Simulation summary

Calculations on In2AlGaO6 (space group R3) (+1.5% shear strain between [1-100] and [0001]) with PBEsol yield a total energy per atom referenced to zero strain of 0.575 meV atom⁻¹ and a τ of 1.148 GPa.
With SevenNet-0 (machine-learned potential), we obtain for CdZnSn2O6 (space group R3) a frequency of the lowest Γ-point optical mode (negative values denote imaginary frequencies) of 98.36 1/cm.
In experiments on Ag (P63/mmc), the volume is 17.81 Å³/atom (diffraction). Calculations on hcp Ag with PBE yield a volume of 17.9 Å3/atom.
Calculations on ZrTa2C3 (space group C2/m) (ordered C2/m structure) with LDA yield a volume of 11.3 Å3/atom.
Calculations on YCuOS (space group Pmm2) (+1.6% biaxial strain in the (001) plane) with PBEsol (remark: doubtful) yield a (001) out-of-plane strain of -1.725 %.
Calculations on Si4CGe3 (space group Amm2) (+1.6% uniaxial strain along [010], other dimensions held) with rVV10 (remark: doubtful) yield a DOS within ~0.2 eV of E_F of 0.121 states/eV per atom.
With PBEsol, we obtain for Pt3Ni5Ge3Si5 (space group Pm) a shortest center-to-vertex distance in the Ni coordination polyhedron of 2.238 Å and a maximum first-shell bond length around nickel of 2.991 Å.
Calculations on W2AuAl5 (space group P4/mmm) (+0.5% (001) biaxial strain) with EAM (force field) yield a volume of 17.0 Å3/atom.
With MACE-MPA-0 (machine-learned potential), we obtain for OsFeNi6 (space group C2/m) a volume of 11.6 Å3/atom.
Calculations on ZrWSi2 (space group Pmmm) with PBEsol yield an enthalpy of formation of -0.22 eV atom⁻¹.
With LDA, we obtain for MgZn4O5 (space group I-4m2) an electron effective mass m* of 0.19 m₀.
With PBE, we obtain for a freestanding sheet of WMoS4 (-1% in-plane biaxial strain) a frequency of the lowest Γ-point optical mode (negative values denote imaginary frequencies) of 144.8 1/cm.
Calculations on GeSi3O8 (space group Cmmm) (+3% biaxial strain in the (010) plane, other dimensions held) with PBE (remark: without LO-TO splitting) yield a highest Γ-point phonon frequency of 827 1/cm.
Calculations on CdZn3S2Se2 (space group P3m1) with WC yield a volume of 22.0 Å3/atom.
With WC, we obtain for HfZr2O6 (space group C2) (remark: doubtful: it includes the strain energy of another functional's geometry) an enthalpy of formation of -3.18 eV atom⁻¹.
With PBE, we obtain for a freestanding sheet of MoSeTe an average in-plane Young's modulus of the sheet of 90.94 N/m.